DFT results

Crystal	Symmetry	System	Method	Remark	Result	observed
L12 Ni$_3$Pt	-	(111)-oriented surface, 10.6 Å film	PBE	-	E$_{surf}$ 1.78 J/m^2	-
wurtzite CdTe	-	(11$\bar{2}$0)-oriented surface, 6.9 Å film	PBEsol	-	electron affinity (EA) 3.62 eV	CdTe (F-43m): electron affinity 4.28 eV
YGa2AlN4	Pm	-	PBEsol	-	atomic volume 12.6 Å³/atom	-
Ge$_3$SnSi$_2$N$_8$	Pm	-	optB86b-vdW	doubtful	hole eff. mass (directional harmonic avg.) 1.832 m_e	-
beta-GaSe	P63/mmc	sheet, 3 layers	HSE06@PBE	-	computed band gap 1.97 eV	GaSe (P63/mmc): optical gap 3.3 eV (nanostructure, 1 layer, cathodoluminescence)
ZnSnPAs	Cc	-	PBE	-	bulk modulus B$_0$ 59 GPa	-
zinc-blende AlP	-	-	PET-MAD-S 1.6 (machine-learned potential)	-	atomic volume 20.5 Å³/atom	-
Sn4S3Se5	P1	Bi substituting for Sn (site 3 of 4), 1 in 8	r2SCAN	doubtful: it includes the strain energy of another functional's geometry	substitution energy 1.19 eV	-
Heusler LiPd2Ge	Fm-3m	(110) surface, 6.4 Å film	PBEsol	-	E$_{surf}$ 1.03 J/m^2	-
AlScO$_3$	C2/m	-	PBEsol	-	computed E$_g$ (direct) 4.277 eV	-
SnHfGe$_2$O$_8$	I$\bar{4}$	-	r2SCAN	-	atomic volume 10.3 Å³/atom	-
InN	-	(10$\bar{1}$0)-oriented surface, 9.1 Å film	LDA	-	E$_{surf}$ 1.51 J/m^2	-
Ga$_3$Pt$_2$	P$\bar{3}$m1	Sn-for-Ga substitution (SnGa) (11-fold site), 16.7% Sn	PBEsol	-	density of states within about 0.4 eV of the Fermi energy 0.199 states/eV per atom	-
Pd3P	Pnma	As substituting for P, 1 in 8	PET-OMAD-S (machine-learned potential)	-	substitution energy 0.83 eV	-
Ta$_2$SSe$_3$	Pm	sheet, 1 layer	LDA	-	computed band gap 0.00 eV	-
In2Al2As3Sb	Amm2	-	PET-OMAD-S (machine-learned potential)	-	atomic volume 26.9 Å³/atom	-